Simulation summary

crystal & space group & case & measured & method & remark & net spin moment [Bohr magnetons per atom] \\
\hline
LiCoMnF6 & P321 & - & - & PBE+U & - & 0.11 \\
NiAgCuIn & Pmmm & on the lattice of PtAgCuIn & - & PBEsol & - & 0.00 \\
MnFe$_{2}$Pd$_{4}$Ni$_{5}$ & Pmm2 & ε$_{biax}$ = +2.4% in the (100) plane & - & PBEsol & - & 1.17 \\
FeAl$_{2}$F$_{9}$ & P$\bar{3}$m1 & ε$_{biax}$ = +1% in the (0001) plane & - & PBE & - & 0.42 \\
MnNbSb$_{2}$ & P$\bar{3}$m1 & - & - & PBEsol & - & 0.86 \\
FeNiB2 & Imma & - & - & LDA & - & 0.17 \\
WMn$_{3}$Zn$_{4}$ & P4/mmm & - & - & PBEsol & - & 1.16 \\
FeCu & P4/mmm & - & FeCu (alloy, Fm-3m): saturation moment per atom 1.162 μB (0 K, saturation magnetization) & WC & - & 1.27 \\
RuBi$_{2}$FeO$_{6}$ & R3 & - & - & PBE & - & 0.38 \\
WCrGa$_{8}$ & C2/m & - & - & PBE & - & 0.17 \\
NbV$_{4}$Ni$_{4}$P$_{4}$ & I4/m & - & - & PBE & - & 0.00 \\
MnTaSe2Te2 & P-6m2 & - & - & LDA & not the ground state & 0.43 \\